Computed values

Ba2SrTi3O9 [Cm], +3% shear strain between [001] and [100]
functional: PET-OMat-S+D3(BJ) (machine-learned potential)
E(ε) − E(0): 2.175 meV atom⁻¹
shearing stress: 2.348 GPa

HfNb3In2 [P1, #1], -3% (001) biaxial strain
functional: hybrid DFT (HSE06)
D(E) averaged from about 0.4 eV below to about 0.4 eV above EF: 0.514 states/eV per atom
E(ε) − E(0): 26.31 meV atom⁻¹
avg. in-plane stress (+ = tension): -7.513 GPa

C2H4O2SSe [Pc, #7], -2% uniaxial deformation along [010]
functional: rVV10
volume per atom: 11.5 Å³/atom
experimental value: unstrained C2H4O2SSe (Pc): volume = 11.87 Å³/atom (173 K, diffraction)

ZrICl [P1, #1], ordered Cm structure
functional: HSE06+D3
ΔE vs. C2/m order: 32.01 meV atom⁻¹

Co7Al [Fm-3m, #225]
functional: DFT (PBEsol)
D(E) averaged from about 0.2 eV below to about 0.2 eV above EF: 1.321 states/eV per atom
spin polarization around the Fermi energy: -62.19 %
G_VRH: 91.10 GPa
Young's modulus (Voigt–Reuss–Hill average): 240.3 GPa
C11: 284.6 GPa
C12: 189.8 GPa

MgCd3Hg2Te6 [C2, #5]
functional: DFT (PBEsol)
volume per atom: 34.3 Å³/atom

Ba4SbI5 [Immm, #71]
functional: DFT (PBEsol)
conduction-band effective mass: 0.42 m₀

CoTiRhSe4 [Cm, #8]
functional: hybrid DFT (HSE06)
calculated electronic band gap: 0.51 eV

Co3SiGe2 [P-3m1, #164]
functional: MS1
D(E) averaged from about 0.2 eV below to about 0.2 eV above EF: 0.206 states/eV per atom
spin polarization around the Fermi energy: 28.46 %
largest on-site spin moment: 0.948 Bohr magnetons

Hf3PtSe8 [P1, #1], ordered Cm structure
functional: rev-vdW-DF2
volume per atom: 24.2 Å³/atom

C12H9NOS2 [P21/c, #14]
functional: rVV10
remark: doubtful: the cell isn't fully relaxed
conduction-band effective mass: 3.53 m₀

Ti2GaN MAX phase
functional: HISS+SOC
calculated electronic band gap: 0.00 eV

Mg3CdS4 [P-43m, #215]
functional: DFT (PBEsol)
median photon energy hν for optical transitions: 6.446 eV

Fe3Co4Ge [P4/mmm, #123]
functional: DFT (PBEsol)
D(E) averaged from about 0.2 eV below to about 0.2 eV above EF: 0.801 states/eV per atom
spin polarization around the Fermi energy: -54.37 %
largest on-site spin moment: 2.766 Bohr magnetons
E_MCA (positive: easy axis, negative: easy plane): 0.001 meV atom⁻¹
E_MCA/V (easy axis positive): 0.018 MJ/m³
atomic orbital magnetic moment (most magnetic element): 0.058 Bohr magnetons

ScTiCoIn [P4mm, #99]
functional: DFT (LDA)
calculated electronic band gap: 0.00 eV

Hf2N2O [C2/m, #12], -2% (001) biaxial strain
functional: DFT (PBEsol)
conduction-band effective mass: 1.47 m₀

Cr2W5 [C2/m, #12], +1.2% (010) biaxial strain
functional: DFT (PBEsol)
volume per atom: 14.7 Å³/atom

K2O [P42/mnm]
functional: r²SCAN+rVV10
remark: doubtful: it includes the strain energy of another functional's geometry
formation energy from the elements: -1.15 eV per atom
experimental value: K2O (Fm-3m): formation enthalpy = -361.5 kJ/mol (298 K)

Ba2TiO3F2 [P4/nmm, #129]
functional: vdW-DF-C09
remark: doubtful: it includes the strain energy of another functional's geometry
formation energy from the elements: -3.72 eV per atom

Sc4C3P [R-3m]
functional: DFT (PBEsol)
D(E) averaged from about 0.2 eV below to about 0.2 eV above EF: 0.579 states/eV per atom
G_VRH: 66.39 GPa
Young's modulus (Voigt–Reuss–Hill average): 171.5 GPa
C11: 233.5 GPa
C12: 91.60 GPa
C13: 100.3 GPa

Zn3Hg3Se5Te [C2/m]
functional: DFT (PBEsol)
formation energy from the elements: -0.19 eV per atom

YCo2Mg3 [P6/mmm, #191]
functional: r²SCAN+SOC
D(E) averaged from about 0.2 eV below to about 0.2 eV above EF: 0.688 states/eV per atom
largest on-site spin moment: 1.714 Bohr magnetons
magnitude of the largest atomic orbital magnetic moment: 0.192 Bohr magnetons

SrAuSeF [P4/nmm]
functional: DFT (LDA)
calculated electronic band gap: 0.27 eV

In4BAs3Sb2 [Cm, #8]
functional: hybrid DFT (HSE06)
calculated lowest direct bandgap: 0.212 eV

MnRu2Zn [Fm-3m, #225]
functional: MACE-MPA-0 (machine-learned potential)
remark: not the ground state
G_VRH: 87.63 GPa
Young's modulus (Voigt–Reuss–Hill average): 230.9 GPa
C11: 284.4 GPa
C12: 174.1 GPa
C44: 119.5 GPa
νH: 0.318

Ba3As2S8 [P-3m1, #164], +1.5% (0001) biaxial strain, out-of-plane dimension fixed
functional: DFT (PBEsol)
conduction-band effective mass: 0.37 m₀

CaCdOS [P63mc], +1.5% uniaxial strain along [0001], other dimensions held
functional: DFT (PBEsol)
conduction-band effective mass: 0.25 m₀

TiMoCN [P4/mmm, #123], at the lattice parameters of TiZrCN
functional: DFT (LDA)
calculated electronic band gap: 0.00 eV

NaScAsH [P63mc], on the lattice of NaAlAsH
functional: DFT (r2SCAN)
G_VRH: 11.94 GPa
Young's modulus (Voigt–Reuss–Hill average): 33.20 GPa
C11: 79.44 GPa
C12: 51.44 GPa
C13: 51.68 GPa

C18H12N4 [P-1], -1.5% biaxial strain in the (001) plane
functional: rVV10
E(ε) − E(0): 0.280 meV atom⁻¹
avg. in-plane stress (+ = tension): -0.281 GPa

mercury chromite [I41/amd, #141], -2% (100) biaxial strain
functional: PET-OMat-S (machine-learned potential)
volume per atom: 12.1 Å³/atom
experimental value: unstrained HgCr2O4 (Fd-3m): volume = 11.53 Å³/atom (293 K, diffraction)

SrLi2Se2 [I41/amd, #141]
functional: DFT (r2SCAN)
orientationally averaged effective hole mass (harmonic average): 0.599 m₀